Q: What does DFT (PBEsol) give for YAgSSe in R-3m?
A: The hole eff. mass (directional harmonic avg.) is 0.908 m0, the Hill shear modulus is 19.19 GPa, the isotropic Young's modulus in the Voigt–Reuss–Hill (VRH) scheme is 52.80 GPa, the elastic constant C11 is 93.69 GPa and the elastic constant C12 is 66.81 GPa.

Q: What does LDA+U give for CdZnSiGeAs4 in I-4?
A: The hole eff. mass (directional harmonic avg.) is 0.096 m0 and the formation energy referenced to the I-4 phases of CdZnSi2As4 and CdZnGe2As4 is 1.831 meV atom⁻¹.

Q: What does HSE06+D3 give for CdAt2 in R-3m (remark: doubtful)?
A: The hole eff. mass (directional harmonic avg.) is 0.708 m0.

Task: estimate the AM05 result for Cu3ScIn2O6 in C2/m (remark: doubtful).
Answer: hole eff. mass (directional harmonic avg.) 3.127 m0

Q: What does SCAN give for Sr2Ca3Bi2O2 in P-4m2?
A: The hole eff. mass (directional harmonic avg.) is 0.203 m0 and the formation energy referenced to the P4/mmm phases of Sr5Bi2O2 and Ca5Bi2O2 is 11.86 meV atom⁻¹.

Q: What does SCAN+rVV10 give for Gd2Ge2O7 in C2/m (remark: doubtful)?
A: The hole eff. mass (directional harmonic avg.) is 2.160 m0.

Task: estimate the r2SCAN+rVV10 result for Li3Ta2NbCo3Al3 in Imm2 (remark: doubtful).
Answer: hole eff. mass (directional harmonic avg.) 0.432 m0

Q: What does MS2 give for InAlGa2P3As in Pm?
A: The hole eff. mass (directional harmonic avg.) is 0.266 m0 and the formation energy referenced to the Pm phases of InGa3P3As and InAl3P3As is -3.413 meV atom⁻¹.

Q: What does rSCAN give for Ga2SSe2 in Cm?
A: The hole eff. mass (directional harmonic avg.) is 0.827 m0.

Task: estimate the r2SCAN+rVV10 result for 2H-WS2 in P63/mmc.
Answer: hole eff. mass (directional harmonic avg.) 0.639 m0
As measured, WS2 (single-layer 2H, P63/mmc) has a hole mass of 0.45 m_e (monolayer, doped, 85 K, ARPES).

Q: What does DFT (PBEsol) give for CuTa2O6 in P-1 (remark: not the ground state; doubtful: the gap is so narrow that the bands may be inverted)?
A: The hole eff. mass (directional harmonic avg.) is 1.107 m0.

Task: estimate the DFT (r2SCAN) result for rutile SnO2.
Answer: hole eff. mass (directional harmonic avg.) 1.426 m0

Q: What does hybrid DFT (HSE06) give for Cd2SnSe2S2 in P1?
A: The hole eff. mass (directional harmonic avg.) is 0.415 m0 and the formation energy referenced to the I-4 phases of Cd2SnSe4 and Cd2SnS4 is 1.375 meV atom⁻¹.

Q: What does DFT (r2SCAN) give for MgCd2STe2 in Cm (remark: doubtful)?
A: The hole eff. mass (directional harmonic avg.) is 0.343 m0.

Q: What does hybrid DFT (HSE06) give for KTaO3 in Amm2 (remark: doubtful)?
A: The hole eff. mass (directional harmonic avg.) is 1.401 m0.

Q: What does rMS-RPBEl give for Li2B2Se3S in C2?
A: The hole eff. mass (directional harmonic avg.) is 0.438 m0 and the formation energy referenced to the I-42d phases of LiBSe2 and LiBS2 is 2.529 meV atom⁻¹.